Relaxed structures from a DFT study of interstitial Co in LaAlO3 (R-3c)

They can include metastable forms and reference structures, such as a clean host or a free molecule. Learned potentials proposed many of the starting structures, and made any amorphous part.

A periodic cell (Al40CoLa40O120, charge +2, atomic moments summing to 1 μB), relaxed in r2SCAN:
201
Lattice="-2.6844 -4.6495 13.1107 8.0532 7.7492 8.7405 -13.4219 1.5498 4.3702" pbc="T T T"
Co -4.027 0.773 2.186
O 1.463 2.409 3.204
O -2.762 -0.034 3.324
La 0.02 0.006 3.277
O -1.229 2.199 3.283
Al -2.657 1.549 4.407
Al -8.107 1.575 4.398
O -9.529 0.923 5.437
O -4.163 0.904 5.431
O 1.225 0.921 5.428
O -2.63 3.135 5.377
O 2.763 3.132 5.427
O -1.457 0.686 5.529
La -5.387 3.105 5.492
La 0.014 3.112 5.469
O -6.866 0.658 5.576
Al -10.753 0.007 6.563
Al -5.374 -0.002 6.623
Al 0 -0.002 6.552
Al 2.69 4.649 6.568
O -1.24 3.939 7.548
O -9.295 -0.691 7.585
O -3.91 -0.676 7.577
O -6.597 3.962 7.572
O 4.134 3.954 7.573
La 5.386 6.191 7.621
O -6.603 -0.919 7.716
O -1.235 -0.916 7.673
O -10.836 1.522 7.695
La -8.068 1.546 7.673
O -5.474 1.525 7.694
La -2.679 1.549 7.659
O -0.089 1.515 7.69
O -9.285 3.738 7.694
O -3.921 3.727 7.669
O 1.45 3.736 7.692
O 2.631 6.161 7.735
Al -2.683 -1.551 8.724
Al -10.738 3.101 8.748
Al -5.375 3.101 8.74
Al -0.01 3.094 8.735
Al -8.055 -1.552 8.758
O -4.136 -2.185 9.764
O -13.341 0.031 9.788
La -10.746 -0.001 9.84
O -7.965 0.02 9.814
La -5.368 0.015 9.834
O -2.587 0.024 9.795
La 0.025 0.008 9.812
O -6.827 2.469 9.8
O -1.455 2.463 9.795
La -2.706 4.645 9.823
La 2.657 4.615 9.84
La -8.06 4.651 9.834
O -5.283 4.675 9.794
O 0.062 4.672 9.774
O 5.41 4.712 9.779
O 1.228 7.098 9.829
O 6.616 7.121 9.777
O -1.443 -2.411 9.897
O -9.512 2.234 9.912
O -4.134 2.245 9.891
O 1.235 2.252 9.914
O -1.465 6.888 9.908
O 3.916 6.983 9.972
Al -8.057 1.556 10.929
Al -2.686 1.569 10.918
Al -5.372 6.2 10.918
Al -0.059 6.159 10.905
Al 5.398 6.165 10.937
O -3.872 -3.76 11.906
La -2.578 -1.472 11.932
O -1.236 0.847 11.941
O -11.969 0.856 11.943
O -6.604 0.879 11.943
O -3.934 5.509 11.947
La -13.413 -1.551 12.014
La -8.041 -1.534 11.999
O -5.42 -1.521 11.988
O -3.918 0.666 12.03
La -10.733 3.095 12.016
La -5.372 3.12 12.009
La -0.009 3.089 12.024
O -1.269 5.275 12.044
O 1.376 5.403 11.969
O -5.447 7.727 12.038
La -2.69 7.733 12.016
O -10.819 -1.585 12.067
O -0.078 -1.578 12.053
O -9.28 0.633 12.062
O 1.454 0.627 12.05
O 2.606 3.038 12.072
O -8.145 3.075 12.066
O -2.776 3.071 12.06
O -6.61 5.3 12.06
O 4.1 5.29 12.059
O -0.125 7.69 12.089
La 2.286 7.545 12.341
Al -10.733 -0.003 13.11
Al 0.018 0.005 13.117
Al -5.364 0.073 13.088
Al -2.703 4.643 13.105
Al 2.679 4.574 13.135
Al -8.064 4.659 13.111
Al -5.316 9.272 13.084
La -4.971 -2.898 13.882
O -2.559 -3.042 14.134
O -7.978 -3.069 14.159
O -12.18 -0.638 14.17
O -6.785 -0.644 14.163
O -1.416 -0.627 14.18
La 2.685 1.527 14.213
O -10.652 1.575 14.161
La -8.05 1.568 14.193
O -5.293 1.609 14.15
La -2.678 1.56 14.196
O 0.09 1.577 14.161
O -9.51 4.018 14.176
O -4.14 4.021 14.171
O 1.232 3.982 14.191
La -5.371 6.197 14.2
O -2.607 6.226 14.17
O 2.736 6.169 14.234
La 5.358 6.178 14.223
O -9.496 -0.866 14.277
O -4.062 -0.756 14.254
O -6.833 3.818 14.289
O -1.451 3.8 14.281
O 3.919 3.769 14.28
La -0.107 6.118 14.289
O -4.139 8.438 14.278
Al -13.408 -1.559 15.29
Al -8.082 -1.518 15.286
Al -2.627 -1.511 15.318
Al -10.734 3.085 15.3
Al -5.372 3.111 15.293
Al 0.001 3.08 15.304
O -6.602 -2.336 16.251
O -11.968 -2.239 16.315
O -9.274 2.38 16.304
O -3.92 2.394 16.308
O 1.448 2.403 16.332
O -6.61 7.063 16.316
O -14.631 -2.475 16.416
O -9.301 -2.473 16.446
O -8.095 -0.064 16.443
La -10.736 0.001 16.393
La -5.345 0.035 16.384
La 0.021 0.003 16.401
O -6.597 2.18 16.418
O -1.23 2.183 16.427
La -8.055 4.628 16.4
O -5.454 4.622 16.433
La -2.711 4.638 16.41
O -0.1 4.623 16.427
La 2.682 4.633 16.384
O 5.281 4.626 16.409
O -3.926 6.835 16.424
O -2.749 -0.026 16.45
Al -8.043 1.538 17.482
Al 2.69 1.546 17.482
Al -2.676 1.554 17.487
Al -5.374 6.2 17.483
O -9.498 0.896 18.531
O -4.135 0.912 18.532
O -7.962 3.121 18.527
O -2.596 3.132 18.532
O 2.791 3.12 18.529
O -6.825 5.563 18.533
La -13.415 -1.533 18.578
O -10.661 -1.53 18.555
O -12.173 0.69 18.646
O -6.819 0.693 18.65
O 1.236 0.92 18.553
La -5.372 3.102 18.578
La -0.006 3.098 18.563
O 1.225 5.321 18.645
O -1.45 5.564 18.55
O -1.446 0.71 18.676
O -4.137 5.341 18.651
Al 2.689 4.649 19.599
Al -10.736 -0.003 19.674
Al -5.375 -0.002 19.655
Al -8.05 4.64 19.663
Al -2.684 4.649 19.672
O -6.594 3.963 20.681
O -1.228 3.961 20.694
O -10.823 1.522 20.797
La -8.047 1.545 20.756
O -5.449 1.516 20.796
La -2.699 1.536 20.757
O -9.28 3.728 20.793
O -3.91 3.726 20.795
O 1.479 3.744 20.794
Al -5.369 3.096 21.846
Al -0.028 3.098 21.816
O -6.822 2.46 22.898
La -2.704 4.643 22.947
La -8.038 4.65 22.919
O -5.271 4.676 22.897
O -9.51 2.234 23.02

A periodic cell (Al16CoLa16O48, charge +5), relaxed in HSE06:
81
Lattice="-5.3688 3.0997 8.7405 -5.3688 -3.0997 -8.7405 0 -6.1993 8.7405" pbc="T T T"
La -5.353 -3.119 -5.47
Al -5.382 -6.182 -4.359
Al -8.028 -1.57 -4.364
O -5.315 -4.627 -3.269
O -4.084 -2.217 -3.299
O -6.78 -2.361 -3.173
Al -5.397 -3.121 -2.222
La -2.25 -1.269 -1.408
La -5.375 -6.218 -1.099
O -3.951 -3.736 -1.082
La -8.083 -1.543 -1.078
O -6.626 -3.947 -0.997
O -5.302 -1.612 -0.996
Co -4.023 -2.322 0.005
O -2.744 -3.031 1.003
O -1.424 -0.683 1.016
O -5.325 -7.721 1.068
O -4.131 -5.321 1.076
O -8.116 -3.107 1.123
O -4.101 -0.913 1.097
O -6.783 -0.732 1.061
O -6.844 -5.503 1.217
O -9.48 -0.814 1.177
La -5.786 -3.358 1.439
Al -5.363 -6.261 2.217
Al -8.105 -1.517 2.214
Al -2.651 -1.534 2.238
O -3.934 -6.917 3.217
O -1.262 -2.299 3.178
O -6.601 -7.11 3.342
La -2.67 -4.649 3.322
O -3.966 -2.43 3.308
O -6.7 -2.279 3.306
O -8.098 -0.005 3.299
La -5.375 -0.007 3.312
O -2.732 -0.024 3.287
La -8.161 -4.674 3.381
O -5.455 -4.706 3.379
O -9.342 -2.381 3.35
Al -5.353 -3.095 4.448
O -8.016 -6.174 5.435
O -2.588 -6.141 5.382
O -1.43 -3.74 5.415
La -8.031 -1.562 5.438
O -6.711 0.724 5.443
O -4.069 0.84 5.414
La -5.364 -6.177 5.46
O -9.469 -3.925 5.538
O -4.104 -3.926 5.547
O -6.787 -3.778 5.478
La -2.696 -1.558 5.464
O -5.315 -1.541 5.458
Al -2.672 -4.581 6.54
Al -5.313 -0.038 6.546
Al -8.034 -4.645 6.586
O -1.181 -5.343 7.532
O -6.599 -5.404 7.577
La -5.352 -3.103 7.646
O -3.936 -0.736 7.585
O -5.292 1.556 7.638
O -9.259 -5.492 7.723
O -3.899 -5.523 7.691
O -8.102 -3.09 7.683
O -2.701 -3.123 7.69
O -6.636 -0.814 7.696
Al -5.384 -6.145 8.746
Al -8.018 -1.593 8.747
Al -2.737 -1.585 8.726
Al -10.672 -6.163 8.767
La -8.044 -4.676 9.839
O -5.309 -4.656 9.825
La -2.664 -4.643 9.832
O -4.143 -2.258 9.775
La -5.332 0.005 9.844
O -6.804 -2.342 9.916
Al -5.369 -3.101 10.913
O -6.617 -3.964 12.027
O -3.933 -3.816 11.968
O -5.381 -1.575 12.061
Al -8.046 -4.646 13.056
La -5.248 -3.048 14.131

A periodic cell (Al16CoLa16O48, charge +5, net moment 4 μB), relaxed in HSE06:
81
Lattice="-5.3688 3.0997 8.7405 -5.3688 -3.0997 -8.7405 0 -6.1993 8.7405" pbc="T T T"
La -5.357 -3.113 -5.476
Al -5.379 -6.171 -4.365
O -5.326 -4.617 -3.276
O -4.08 -2.224 -3.298
O -6.834 -2.361 -3.15
Al -5.412 -3.125 -2.212
La -2.231 -1.259 -1.413
La -5.403 -6.208 -1.096
O -3.928 -3.733 -1.093
O -6.607 -3.968 -0.984
O -5.319 -1.621 -0.995
La -8.065 -1.521 -1.017
Co -4.023 -2.33 0
O -4.12 -5.351 1.04
O -2.732 -3.035 1.003
O -1.427 -0.68 1.011
O -5.341 -7.725 1.067
O -8.122 -3.099 1.109
O -4.107 -0.928 1.096
O -6.779 -0.727 1.08
O -6.847 -5.498 1.237
O -9.478 -0.81 1.187
La -5.804 -3.37 1.442
Al -5.38 -6.285 2.216
Al -8.109 -1.518 2.223
Al -2.646 -1.53 2.237
O -3.945 -6.909 3.214
O -1.255 -2.294 3.174
O -6.605 -7.117 3.338
La -8.197 -4.687 3.346
La -2.661 -4.663 3.299
O -9.336 -2.388 3.35
O -3.955 -2.442 3.308
O -6.702 -2.283 3.32
O -8.092 -0.008 3.313
La -5.402 -0.012 3.258
O -2.739 -0.024 3.29
O -5.478 -4.699 3.411
Al -7.998 -7.746 4.348
Al -5.328 -3.063 4.443
O -8.016 -6.155 5.415
O -2.593 -6.137 5.38
O -1.433 -3.752 5.405
La -2.677 -1.587 5.449
La -8.07 -1.514 5.406
O -6.644 0.754 5.432
O -4.035 0.829 5.441
La -5.33 -6.207 5.466
O -9.479 -3.922 5.544
O -6.802 -3.753 5.517
O -5.308 -1.532 5.453
O -4.117 -3.925 5.556
Al -2.683 -4.588 6.54
Al -8.056 -4.693 6.584
Al -5.339 -0.063 6.577
O -1.181 -5.337 7.526
O -6.601 -5.414 7.571
O -8.064 -3.085 7.639
O -3.911 -0.719 7.55
O -9.258 -5.484 7.74
O -3.895 -5.529 7.69
La -5.316 -3.122 7.677
O -2.697 -3.123 7.688
O -6.619 -0.83 7.692
O -5.283 1.55 7.65
Al -5.382 -6.144 8.738
Al -7.988 -1.571 8.743
Al -2.719 -1.582 8.723
Al -10.673 -6.161 8.773
O -5.302 -4.661 9.821
La -2.66 -4.65 9.831
O -4.128 -2.26 9.786
La -8.052 -4.657 9.877
O -6.8 -2.343 9.907
La -5.337 0.015 9.854
Al -5.391 -3.112 10.91
O -6.641 -3.96 12.008
O -3.973 -3.857 12.011
O -5.383 -1.575 12.055
Al -8.047 -4.631 13.045
La -5.281 -2.994 14.126

A periodic cell (Al16CoLa16O48, charge +3, net moment 2 μB), relaxed in HSE06:
81
Lattice="-5.3688 3.0997 8.7405 -5.3688 -3.0997 -8.7405 0 -6.1993 8.7405" pbc="T T T"
La -5.346 -3.105 -5.454
Al -5.377 -6.178 -4.359
Al -8.031 -1.569 -4.364
O -5.285 -4.614 -3.284
O -4.106 -2.18 -3.304
O -6.809 -2.373 -3.144
Al -5.397 -3.118 -2.225
La -2.245 -1.259 -1.423
La -5.368 -6.215 -1.089
O -3.91 -3.709 -1.104
La -8.078 -1.546 -1.082
O -6.59 -3.999 -0.991
O -5.327 -1.626 -0.977
Co -4.02 -2.324 0.008
O -2.712 -3.021 0.994
O -1.449 -0.649 1.007
O -5.325 -7.709 1.051
O -4.164 -5.292 1.06
O -8.108 -3.092 1.097
O -4.13 -0.938 1.121
O -6.814 -0.689 1.052
O -9.509 -0.826 1.202
O -6.88 -5.507 1.252
La -5.795 -3.389 1.44
Al -5.362 -6.265 2.217
Al -8.102 -1.515 2.213
Al -2.642 -1.53 2.242
O -3.908 -6.903 3.19
O -1.23 -2.274 3.161
O -6.581 -7.144 3.35
La -2.673 -4.657 3.307
O -3.933 -2.467 3.322
O -6.672 -2.247 3.296
O -8.119 -0.014 3.312
La -5.381 0.011 3.318
O -2.754 -0.033 3.3
La -8.159 -4.683 3.382
O -5.467 -4.717 3.386
O -9.31 -2.423 3.355
Al -5.358 -3.101 4.446
O -8.007 -6.166 5.427
O -2.572 -6.13 5.371
O -1.458 -3.702 5.408
La -8.027 -1.559 5.439
O -5.289 -1.534 5.446
O -4.098 0.874 5.402
La -5.366 -6.189 5.45
O -6.813 -3.747 5.463
La -2.693 -1.542 5.471
O -6.736 0.7 5.461
O -9.498 -3.946 5.554
O -4.132 -3.944 5.568
Al -2.678 -4.582 6.541
Al -5.306 -0.033 6.544
Al -8.034 -4.642 6.585
O -1.16 -5.34 7.506
O -6.574 -5.388 7.554
La -5.358 -3.095 7.648
O -3.899 -0.722 7.555
O -3.875 -5.555 7.697
O -9.235 -5.523 7.737
O -8.114 -3.099 7.688
O -2.715 -3.138 7.707
O -6.594 -0.858 7.706
O -5.3 1.544 7.66
Al -5.389 -6.14 8.744
Al -2.735 -1.585 8.725
Al -10.673 -6.163 8.773
Al -8.019 -1.607 8.754
La -8.051 -4.653 9.849
O -5.294 -4.648 9.81
La -2.672 -4.632 9.846
O -4.173 -2.224 9.761
La -5.33 -0.002 9.84
O -6.834 -2.359 9.944
Al -5.375 -3.106 10.913
O -3.911 -3.801 11.943
O -6.595 -4.001 12.034
O -5.401 -1.582 12.071
Al -8.05 -4.647 13.052
La -5.249 -3.064 14.115

A periodic cell (Al16CoLa16O48, charge +2, net moment 1 μB), relaxed in HSE06:
81
Lattice="-5.3688 3.0997 8.7405 -5.3688 -3.0997 -8.7405 0 -6.1993 8.7405" pbc="T T T"
La -5.358 -3.111 -5.451
Al -5.379 -6.18 -4.361
Al -8.029 -1.567 -4.362
O -5.316 -4.6 -3.314
O -4.112 -2.172 -3.317
O -6.81 -2.361 -3.129
Al -5.376 -3.117 -2.204
La -2.28 -1.291 -1.4
O -3.898 -3.785 -1.17
La -5.358 -6.193 -1.082
La -8.057 -1.551 -1.075
O -6.591 -4.012 -0.992
O -5.354 -1.62 -0.986
Co -4.02 -2.324 0.008
O -5.331 -7.698 1.036
O -2.685 -3.028 1.003
O -1.449 -0.636 1.008
O -4.172 -5.289 1.06
O -8.1 -3.078 1.084
O -6.833 -0.671 1.055
O -4.142 -0.863 1.186
O -9.521 -0.82 1.216
O -6.883 -5.498 1.261
La -5.759 -3.356 1.417
Al -5.367 -6.257 2.215
Al -8.105 -1.515 2.215
Al -2.664 -1.531 2.221
O -1.23 -2.287 3.145
O -3.901 -6.906 3.175
La -2.681 -4.647 3.293
O -3.927 -2.475 3.334
O -6.667 -2.25 3.286
O -8.119 -0.023 3.325
La -5.374 -0.005 3.3
O -2.723 -0.047 3.331
O -6.572 -7.146 3.355
La -8.149 -4.681 3.371
O -5.458 -4.715 3.39
O -9.306 -2.434 3.356
Al -5.36 -3.101 4.446
O -8.015 -6.155 5.411
O -2.581 -6.132 5.367
O -1.467 -3.7 5.402
O -5.289 -1.525 5.433
O -4.102 0.885 5.402
La -5.36 -6.199 5.465
O -6.82 -3.738 5.462
La -8.035 -1.543 5.456
La -2.682 -1.536 5.468
O -6.741 0.702 5.471
O -9.506 -3.929 5.577
O -4.139 -3.942 5.582
Al -2.673 -4.59 6.542
Al -5.303 -0.033 6.542
Al -8.032 -4.644 6.586
O -6.567 -5.404 7.54
O -1.156 -5.349 7.496
O -3.887 -0.728 7.542
O -3.867 -5.559 7.697
O -9.229 -5.54 7.737
O -8.089 -3.127 7.717
La -5.363 -3.104 7.652
O -2.709 -3.149 7.722
O -6.575 -0.876 7.702
O -5.307 1.53 7.673
Al -8.034 -1.584 8.743
Al -2.731 -1.583 8.731
Al -10.677 -6.164 8.767
Al -5.374 -6.163 8.754
La -2.682 -4.654 9.839
La -8.044 -4.645 9.846
O -5.319 -4.62 9.78
O -4.18 -2.207 9.761
La -5.35 0.005 9.833
O -6.841 -2.343 9.958
Al -5.376 -3.103 10.912
O -3.903 -3.818 11.921
O -6.589 -4.008 12.036
O -5.394 -1.593 12.086
Al -8.048 -4.646 13.052
La -5.26 -3.066 14.128

A periodic cell (Al16CoLa16O48, charge +1), relaxed in HSE06:
81
Lattice="-5.3688 3.0997 8.7405 -5.3688 -3.0997 -8.7405 0 -6.1993 8.7405" pbc="T T T"
La -5.377 -3.112 -5.469
O -5.27 -4.579 -3.364
O -4.102 -2.141 -3.283
O -6.804 -2.372 -3.2
Al -5.385 -3.103 -2.21
La -2.376 -1.345 -1.366
O -3.942 -3.829 -1.182
La -5.372 -6.189 -1.101
O -6.638 -4.051 -1.086
La -8.061 -1.56 -1.098
O -5.484 -1.605 -1.023
Co -4.034 -2.324 -0.012
O -5.283 -7.673 0.984
O -8.066 -3.043 1.016
O -2.585 -3.042 1.001
O -4.144 -5.266 1.104
O -6.82 -0.619 1.101
O -1.433 -0.597 1.062
O -6.861 -5.49 1.197
O -9.506 -0.802 1.177
O -4.127 -0.819 1.159
La -5.693 -3.303 1.343
Al -5.382 -6.244 2.193
Al -8.111 -1.521 2.194
Al -2.683 -1.545 2.188
O -3.944 -6.913 3.189
O -1.264 -2.275 3.177
O -6.622 -7.177 3.263
La -8.14 -4.675 3.319
La -2.698 -4.644 3.253
O -9.343 -2.484 3.27
O -3.966 -2.508 3.262
O -6.694 -2.26 3.27
O -8.186 -0.053 3.35
O -2.798 -0.068 3.342
La -5.383 -0.014 3.266
O -5.522 -4.727 3.385
Al -5.378 -3.101 4.412
Al -0.021 -3.084 4.362
Al -2.679 1.536 4.356
O -2.548 -6.119 5.333
O -7.964 -6.131 5.36
O -5.252 -1.495 5.369
La -2.693 -1.535 5.446
O -6.743 0.713 5.447
O -4.093 0.935 5.449
La -5.372 -6.204 5.465
O -9.495 -3.929 5.528
O -4.127 -3.934 5.529
O -6.806 -3.693 5.497
O -1.448 -3.668 5.454
La -8.054 -1.534 5.45
Al -2.687 -4.602 6.525
Al -5.327 -0.027 6.524
Al -8.048 -4.642 6.561
O -1.207 -5.356 7.52
O -3.933 -0.746 7.542
O -9.279 -5.585 7.644
O -3.924 -5.583 7.614
O -6.617 -5.381 7.559
La -5.375 -3.107 7.637
O -6.619 -0.928 7.616
O -8.167 -3.152 7.727
O -2.786 -3.173 7.734
O -5.371 1.496 7.702
Al -10.701 -6.17 8.744
Al -5.385 -6.178 8.727
Al -8.052 -1.569 8.732
Al -2.738 -1.577 8.715
O -5.27 -4.595 9.73
La -2.699 -4.658 9.82
La -8.061 -4.641 9.821
O -4.158 -2.162 9.815
La -5.375 0.013 9.816
O -6.819 -2.366 9.898
Al -5.389 -3.106 10.898
O -3.944 -3.819 11.933
O -6.633 -4.054 11.961
O -5.476 -1.616 12.098
Al -8.06 -4.646 13.046
La -5.299 -3.072 14.139

A periodic cell (Al16CoLa16O48, net moment 1 μB), relaxed in HSE06 with forces of up to 0.12 eV/Å left:
81
Lattice="-5.3688 3.0997 8.7405 -5.3688 -3.0997 -8.7405 0 -6.1993 8.7405" pbc="T T T"
La -5.377 -3.113 -5.456
O -5.286 -4.582 -3.372
O -4.106 -2.155 -3.287
O -6.809 -2.396 -3.208
Al -5.373 -3.104 -2.194
La -2.419 -1.382 -1.313
O -3.934 -3.94 -1.245
La -5.353 -6.183 -1.088
O -6.629 -4.048 -1.081
La -8.05 -1.562 -1.091
O -5.562 -1.546 -1.098
Co -4.03 -2.326 -0.001
O -5.276 -7.682 1
O -8.048 -3.045 1.024
O -4.129 -5.282 1.106
O -2.493 -3.104 1.091
O -6.815 -0.619 1.102
O -1.426 -0.603 1.077
O -6.845 -5.488 1.202
O -9.503 -0.813 1.189
O -4.121 -0.712 1.243
La -5.635 -3.271 1.311
Al -5.372 -6.239 2.2
Al -8.094 -1.528 2.2
Al -2.681 -1.549 2.19
O -3.929 -6.914 3.196
O -1.245 -2.258 3.203
O -6.612 -7.166 3.28
La -8.104 -4.67 3.312
La -2.687 -4.64 3.252
O -9.321 -2.494 3.286
O -3.948 -2.5 3.283
O -6.67 -2.255 3.266
La -5.369 -0.016 3.279
O -5.501 -4.722 3.384
O -8.174 -0.052 3.352
O -2.769 -0.071 3.369
Al -5.37 -3.102 4.413
Al -0.014 -3.086 4.372
Al -2.672 1.532 4.366
O -7.959 -6.136 5.373
O -2.555 -6.13 5.355
O -5.247 -1.5 5.386
La -5.366 -6.212 5.487
O -9.495 -3.932 5.546
O -4.127 -3.939 5.543
O -6.809 -3.7 5.486
O -1.443 -3.687 5.457
La -8.054 -1.537 5.459
La -2.678 -1.54 5.452
O -6.752 0.703 5.471
O -4.101 0.941 5.453
Al -2.682 -4.613 6.539
Al -5.329 -0.025 6.538
Al -8.042 -4.644 6.572
O -1.208 -5.363 7.535
O -3.921 -0.741 7.549
O -3.924 -5.569 7.634
O -6.609 -5.352 7.572
O -6.608 -0.934 7.634
O -9.276 -5.592 7.654
O -8.139 -3.173 7.746
O -2.777 -3.169 7.737
La -5.374 -3.11 7.651
O -5.376 1.492 7.714
Al -5.375 -6.187 8.737
Al -8.048 -1.564 8.74
Al -2.722 -1.573 8.727
Al -10.7 -6.179 8.751
O -5.285 -4.578 9.733
La -2.701 -4.669 9.826
La -8.049 -4.642 9.827
O -4.146 -2.161 9.824
La -5.372 0.009 9.83
O -6.813 -2.397 9.906
Al -5.381 -3.107 10.907
O -3.929 -3.821 11.933
O -6.615 -4.051 11.991
O -5.463 -1.617 12.106
Al -8.053 -4.65 13.065
La -5.319 -3.082 14.166

A periodic cell (Al16CoLa16O48, charge -1), relaxed in HSE06:
81
Lattice="-5.3688 3.0997 8.7405 -5.3688 -3.0997 -8.7405 0 -6.1993 8.7405" pbc="T T T"
La -5.374 -3.09 -5.441
Al -5.38 -6.179 -4.366
O -5.19 -4.646 -3.269
O -6.793 -2.513 -3.339
O -4.101 -2.169 -3.29
Al -5.366 -3.066 -2.163
O -5.742 -1.412 -1.285
La -2.544 -1.395 -1.307
O -3.956 -3.889 -1.176
La -5.36 -6.162 -1.093
O -6.649 -3.992 -1.083
La -8.094 -1.551 -1.11
Al -5.364 -9.289 0.009
Al -5.374 -0.03 -0.026
Co -3.686 -2.461 0.187
O -5.249 -7.718 1.044
O -6.809 -5.516 1.123
O -4.091 -5.327 1.1
O -8.039 -3.085 1.075
O -9.478 -0.847 1.127
O -6.802 -0.661 1.086
O -1.399 -0.625 1.128
La -5.582 -3.175 1.197
O -4.117 -0.791 1.183
O -2.3 -3.28 1.329
Al -5.371 -6.216 2.179
Al -8.09 -1.532 2.194
Al -2.658 -1.542 2.227
O -3.96 -6.881 3.248
O -6.644 -7.117 3.26
La -8.077 -4.652 3.293
O -5.517 -4.679 3.322
La -2.713 -4.652 3.267
O -9.333 -2.465 3.281
O -3.94 -2.449 3.309
O -6.666 -2.215 3.277
O -8.202 -0.019 3.298
La -5.368 -0.019 3.254
O -2.862 0.016 3.286
O -1.257 -2.108 3.356
Al -5.368 -3.092 4.389
Al -2.682 1.542 4.364
O -2.523 -6.139 5.371
O -9.477 -4.032 5.439
O -5.235 -1.528 5.431
O -6.765 0.661 5.439
O -7.883 -6.198 5.461
La -5.384 -6.195 5.467
O -4.108 -3.972 5.483
O -6.796 -3.732 5.466
O -1.415 -3.708 5.481
La -8.059 -1.538 5.487
La -2.681 -1.538 5.454
O -4.103 0.927 5.461
Al -2.687 -4.61 6.539
Al -5.358 -0.02 6.547
Al -8.054 -4.645 6.561
O -9.329 -5.563 7.631
O -3.974 -5.53 7.615
O -1.265 -5.322 7.608
O -8.235 -3.124 7.635
O -6.621 -0.943 7.642
O -3.947 -0.696 7.599
O -6.656 -5.222 7.69
La -5.366 -3.121 7.661
O -2.815 -3.122 7.679
O -5.43 1.519 7.678
Al -8.026 -1.604 8.748
Al -2.717 -1.565 8.727
La -8.063 -4.665 9.807
O -5.186 -4.661 9.836
La -2.701 -4.685 9.831
O -6.777 -2.574 9.772
O -4.119 -2.198 9.827
La -5.341 0.015 9.82
Al -5.381 -3.115 10.905
O -6.632 -4.033 11.994
O -3.953 -3.712 12.03
O -5.56 -1.549 12.008
Al -8.056 -4.651 13.063
La -5.349 -3.085 14.165

A periodic cell (Al16CoLa16O48, charge +4, net moment 3 μB), relaxed in HSE06 with forces of up to 0.22 eV/Å left:
81
Lattice="-5.3688 3.0997 8.7405 -5.3688 -3.0997 -8.7405 0 -6.1993 8.7405" pbc="T T T"
La -5.353 -3.119 -5.451
Al -5.377 -6.179 -4.362
Al -8.03 -1.567 -4.364
O -5.292 -4.616 -3.283
O -4.103 -2.186 -3.297
O -6.804 -2.365 -3.147
Al -5.398 -3.117 -2.227
La -2.218 -1.286 -1.424
La -5.371 -6.202 -1.09
O -3.919 -3.711 -1.098
La -8.082 -1.559 -1.08
O -6.594 -3.991 -0.991
O -5.324 -1.617 -0.984
Co -4.022 -2.319 0.007
O -5.339 -7.704 1.044
O -2.721 -3.019 0.996
O -1.449 -0.659 0.998
O -4.156 -5.298 1.064
O -8.116 -3.09 1.094
O -4.132 -0.93 1.117
O -6.811 -0.694 1.059
O -9.506 -0.811 1.199
O -6.879 -5.506 1.254
La -5.806 -3.394 1.443
Al -5.359 -6.262 2.22
Al -8.104 -1.514 2.212
Al -2.643 -1.53 2.238
O -3.907 -6.912 3.189
O -1.24 -2.285 3.16
O -6.583 -7.14 3.348
La -2.695 -4.631 3.293
O -3.945 -2.451 3.319
O -9.319 -2.421 3.347
O -6.681 -2.259 3.305
O -8.111 -0.019 3.313
La -5.357 -0.044 3.349
O -2.749 -0.027 3.291
La -8.15 -4.673 3.387
O -5.457 -4.721 3.391
Al -8.082 1.519 4.315
Al -5.354 -3.108 4.445
O -8.005 -6.167 5.432
La -5.39 -6.192 5.443
O -2.563 -6.146 5.351
O -1.448 -3.71 5.408
La -8.041 -1.568 5.438
O -6.724 0.713 5.445
O -4.091 0.863 5.401
O -6.799 -3.758 5.471
O -5.296 -1.541 5.451
La -2.676 -1.536 5.474
O -4.118 -3.952 5.562
O -9.485 -3.935 5.552
Al -2.658 -4.562 6.539
Al -5.301 -0.038 6.545
Al -8.03 -4.64 6.59
O -1.171 -5.347 7.502
O -6.58 -5.385 7.57
La -5.367 -3.069 7.621
O -3.906 -0.733 7.556
O -9.25 -5.515 7.727
O -3.894 -5.522 7.722
O -8.11 -3.094 7.686
O -2.705 -3.138 7.708
O -6.606 -0.839 7.698
O -5.291 1.545 7.652
Al -2.733 -1.585 8.723
Al -10.677 -6.161 8.771
Al -5.425 -6.176 8.755
Al -8.017 -1.601 8.754
O -5.312 -4.659 9.84
La -8.094 -4.646 9.83
O -4.167 -2.241 9.75
La -5.326 0.015 9.838
La -2.627 -4.631 9.873
O -6.821 -2.349 9.94
Al -5.351 -3.056 10.915
O -3.912 -3.796 11.944
O -6.592 -4.01 11.995
O -5.405 -1.587 12.079
La -5.21 -3.055 14.148
